DFT results

With PBE, we obtain for a neutral Te vacancy (next to 2 Bi and 1 Sb) in a sheet of BiSbTe3 (20-atom cell, from the pure elements) (remark: doubtful: it includes the strain energy of another functional's geometry) a formation energy of 1.20 eV.

Calculations on orthorhombic SnSrS₃ in Pnma, no. 62 with MACE-MPA-0 (machine-learned potential) yield a formation energy of -1.09 eV/atom.

With PBE, we obtain for the (111) surface of PtIn2 in Fm-3m (3.7 Å film) (remark: doubtful) a density of states within about 0.2 eV of the Fermi level of 0.653 states/eV per atom.

Calculations on an atomically thin sheet of tetragonal ordered CuS₀.₅Te₀.₅ in P4mm, no. 99 (2 layers) with PBE+D3 (remark: doubtful) yield a work function of 6.11 eV.

Calculations on an atomically thin sheet of monoclinic Ta₂PdS₂Se₄ in Cm, no. 8 (1 layer) with PBEsol yield a theoretical band gap of 0.00 eV.

Calculations on monoclinic GaAl₄P₃As₂ in Cm, no. 8 with PBEsol yield a theoretical band gap of 1.16 eV.

With PBEsol, we obtain for orthorhombic NbTaTi₂O₈ in Immm, no. 71 a density of 6.225 g/cm³, a mean distance to the nearest neighbour of 1.989 Å, a lattice constant a of 5.950 Å, a lattice constant b of 6.615 Å, a lattice constant c of 6.744 Å and a mean distance from Ta to its 6 nearest neighbours of 2.008 Å.

In experiments on Mo2S3Se (alloy, P63/mmc), the optical gap is 1.79 eV (1 layer, photoluminescence). With PBE+D3(BJ), we obtain for Mo2S3Se in P21/m a theoretical band gap of 0.69 eV.

With r²SCAN+D4, we obtain for the (010) facet of rhombohedral AlIn₄P₃Sb₂ in R3m, no. 160 (6.4 Å film) an ionization potential of 5.22 eV.

With PBE, we obtain for rhombohedral ordered Si₀.₂₅Ge₀.₇₅ in R3m, no. 160 a theoretical band gap of 0.22 eV.

Calculations on a neutral Si vacancy (site 1 of 2) in SnSi3O8 in Immm (36-atom cell, from the pure elements) with TPSS (remark: doubtful: it includes the strain energy of another functional's geometry) yield a formation energy of 13.82 eV.

When BaSnO3 (Pm-3m) is measured, the volume is 13.87 Å³/atom (diffraction). With vdW-DF2, we obtain for cubic barium stannate in Pm-3m, no. 221 a volume of 16.0 Å³/atom.